Simulation summary

cubic silver oxide(111), 10.9 Å thin film / LDA / ionization potential: 5.4 eV
scheelite-type zirconium germanate(001), 5.3 Å thin film / HSE06@PBE / ionization potential: 8.7 eV
sodium sulfide, (111) slab, with a thickness of about 11 Å / HSE06@PBE / ionization potential: 4.8 eV
Y2O3 [R-3c], (0001) surface, 15.2 Å film / LDA / ionization potential: 3.8 eV
trigonal In2GaN3(11-20) [P3m1, #156], 6.8 Å thin film / PBE / ionization potential: 5.3 eV
WMo3O12 [Amm2], sheet, 1 layer / rev-vdW-DF2 (remark: doubtful) / ionization potential: 8.3 eV
tetragonal hafnium oxide(100) [P4_2/nmc, #137], 5.3 Å thin film / vdW-DF-cx / ionization potential: 4.6 eV
trigonal Ga3Al3As2PSb3(10-10) [P31m, #157], 12.5 Å thin film / PBE+D3 / ionization potential: 4.6 eV
BiSbSe2I2 [Pmc21], sheet, 2 layers / HSE06@PBE / ionization potential: 6.5 eV
hexagonal gallium selenide [P-6m2, #187], two-dimensional crystal, number of layers: 1 / LDA / ionization potential: 6.1 eV [expt.: GaSe (P-6m2): ionisation energy = 5.4 eV (ultraviolet photoemission in ultrahigh vacuum)]
trigonal ordered InP0.5Sb0.5(11-20) [P3m1, #156], 6.7 Å thin film / PBE / ionization potential: 5.0 eV
monoclinic Ga2Al2GeO8(001) [C2/m, #12], 22.9 Å thin film / WC / ionization potential: 6.8 eV
Pb3CdTe4 [C2/m], (100) surface, 14.6 Å film / PBEsol / ionization potential: 4.2 eV
w-boron nitride(11-20), 7.7 Å thin film / PBE / ionization potential: 6.6 eV
orthorhombic ordered GeS0.5Se0.5 [Pmc2_1, #26], two-dimensional crystal, 2-layer-thick film / LDA (remark: doubtful) / ionization potential: 5.2 eV [expt.: GeS0.5Se0.5 (alloy, Pnma): ionisation energy = 5.6 eV (XPS)]
indium oxide, (0001) slab, about 10 Å thick, with yttrium in place of the outermost indium / PBE / ionization potential: 3.7 eV
monoclinic magnesium metasilicate(100) [C2/m, #12], 10.3 Å thin film / PBEsol / ionization potential: 6.5 eV
Hf2ZrS4Te2, sheet / r2SCAN / ionization potential: 5.9 eV
monoclinic ordered Sn0.5Ge0.5Se [P2_1/m, #11], two-dimensional crystal, 2-layer-thick film / HSE06@PBE / ionization potential: 4.9 eV
wurtzite gallium phosphide(10-10), 6.7 Å thin film / r2SCAN / ionization potential: 5.6 eV [expt.: GaP (F-43m): ionisation energy = 6 eV (approximate)]
trigonal ordered AlP0.5As0.5(11-20) [P3m1, #156], 9.9 Å thin film / HSE06 / ionization potential: 6.0 eV
monoclinic Bi4Sb2Te9 [C2/m, #12], two-dimensional crystal, 2-layer-thick film / LDA / ionization potential: 5.1 eV
half-Heusler TiNiSi(110), 7.9 Å thin film / PBE / ionization potential: 4.1 eV
trigonal C2Si(11-20) [P3m1, #156], 4.4 Å thin film / r²SCAN+rVV10 / ionization potential: 5.0 eV